| formula | symmetry | expt. | method | remark | result |
|---|---|---|---|---|---|
| HgAs2O6 | P-31m | - | HSE06 hybrid DFT | - | theoretical least direct gap 3.52 eV |
| AgHgS | C2/m | - | HSE06 hybrid DFT | - | theoretical least direct gap 2.02 eV |
| Pb5Bi2S8 | Cmcm | - | r2SCAN meta-GGA | - | theoretical least direct gap 0.82 eV |
| CuIn2Se3Br | P1 | - | HSE06 hybrid DFT | - | theoretical least direct gap 1.57 eV; theoretical band gap with spin-orbit coupling 1.53 eV |
| Li4Ni3Sn5O16 | P1 | - | HSE06 hybrid DFT | - | theoretical least direct gap 2.31 eV; density 5.77 g/cm³; energy above competing phases 17 meV/atom |
| Bi3AsTe6 | R3m | - | HSE06 hybrid DFT | - | theoretical least direct gap 0.80 eV; theoretical band gap with spin-orbit coupling 0.09 eV |
| ordered Cd0.75Zn0.25S | P-43m | - | HSE06 hybrid DFT | - | theoretical least direct gap 2.38 eV; theoretical band gap with spin-orbit coupling 2.35 eV |
| BaAl2Te4 | P4/nbm | - | HSE06 hybrid DFT | - | theoretical least direct gap 2.26 eV; theoretical band gap with spin-orbit coupling 2.00 eV |
| LuBi3O6 | R-3 | - | HSE06 hybrid DFT | - | theoretical least direct gap 3.58 eV; theoretical band gap with spin-orbit coupling 3.17 eV |
| GaSiO3 | P21 | - | HSE06 hybrid DFT | - | theoretical least direct gap 1.66 eV |
| BeGeP2 | I-42d | - | HSE06 hybrid DFT | - | theoretical least direct gap 1.92 eV |
| CuCdAsO4 | Cmcm | - | HSE06 hybrid DFT | - | theoretical least direct gap 1.87 eV; theoretical band gap with spin-orbit coupling 1.12 eV |
| CaGa2P2 | P63/mmc | - | HSE06 hybrid DFT | - | theoretical least direct gap 1.58 eV; theoretical band gap with spin-orbit coupling 0.75 eV |
| Tl3SbS3 | R3m | band gap = 1.8 eV | HSE06 hybrid DFT | - | theoretical least direct gap 2.11 eV; theoretical band gap with spin-orbit coupling 1.79 eV |
| Sm2O3 | C2/m | Sm2O3 (B-form, C2/m): optical gap = 5.04 eV (film, 298 K, UV absorption edge) | HSE06 hybrid DFT | 4f levels left out | theoretical least direct gap 5.41 eV; theoretical band gap with spin-orbit coupling 5.24 eV |
| Ba2ZrSe2S2 | I4/mmm | - | HSE06 hybrid DFT | - | theoretical least direct gap 1.15 eV; theoretical band gap with spin-orbit coupling 1.04 eV |
| FeSbS | P21/c | density = 6.95 g/cm³ (gudmundite, calculated from X-ray cell) | r²SCANh | - | theoretical least direct gap 1.63 eV; theoretical band gap with spin-orbit coupling 1.40 eV; density 7.13 g/cm³; energy above competing phases 308 meV/atom |
| CdSb2O6 | P-31m | band gap = 3.48 eV (powder, diffuse reflectance) | HSE06 hybrid DFT | - | theoretical least direct gap 3.85 eV; theoretical band gap with spin-orbit coupling 3.53 eV |
| Sr2Bi2O5 | Pnma | - | HSE06 hybrid DFT | - | theoretical least direct gap 3.27 eV; theoretical band gap with spin-orbit coupling 3.16 eV |
| Ho2MgTe4 | Fd-3m | - | HSE06 hybrid DFT | 4f levels left out | theoretical least direct gap 1.26 eV; theoretical band gap with spin-orbit coupling 0.96 eV |
| Cd2ZnO3 | Imm2 | - | HSE06 hybrid DFT | - | theoretical least direct gap 1.27 eV; density 6.37 g/cm³; energy above competing phases 40 meV/atom |
| K2FeC4O4 | Fddd | - | HSE06 hybrid DFT | - | theoretical least direct gap 4.69 eV |
| BiInS2 | P21/m | - | HSE06 hybrid DFT | - | theoretical least direct gap 0.25 eV; theoretical band gap with spin-orbit coupling 0.00 eV; density 6.00 g/cm³; energy above competing phases 24 meV/atom |
| caesium tellurate | Pnma | - | HSE06 hybrid DFT | - | theoretical least direct gap 4.94 eV; theoretical band gap with spin-orbit coupling 4.94 eV |
| KBaPrWO6 | F-43m | - | HSE06 hybrid DFT | 4f levels left out | theoretical least direct gap 3.90 eV; theoretical band gap with spin-orbit coupling 3.83 eV |
| triclinic La2W2O9 | - | - | HSE06 hybrid DFT | - | theoretical least direct gap 4.48 eV; theoretical band gap with spin-orbit coupling 4.46 eV |
| cubic perovskite CsHgF3 | - | - | HSE06 hybrid DFT | - | theoretical least direct gap 4.98 eV; theoretical band gap with spin-orbit coupling 2.32 eV |
| orthorhombic elemental iodine | Cmce | band gap = 1.3 eV | HSE06 hybrid DFT | - | theoretical least direct gap 1.97 eV |
| 1T-titanium disulphide | - | - | r²SCAN+rVV10 | - | theoretical least direct gap 0.61 eV |
| TlPaO3 | Pm-3m | - | HSE06 hybrid DFT | - | theoretical least direct gap 4.20 eV |
| Cs2TlInI6 | Fm-3m | - | HSE06 hybrid DFT | - | theoretical least direct gap 2.08 eV |
| InCrCl6 | C2 | - | HSE06 hybrid DFT | - | theoretical least direct gap 4.30 eV |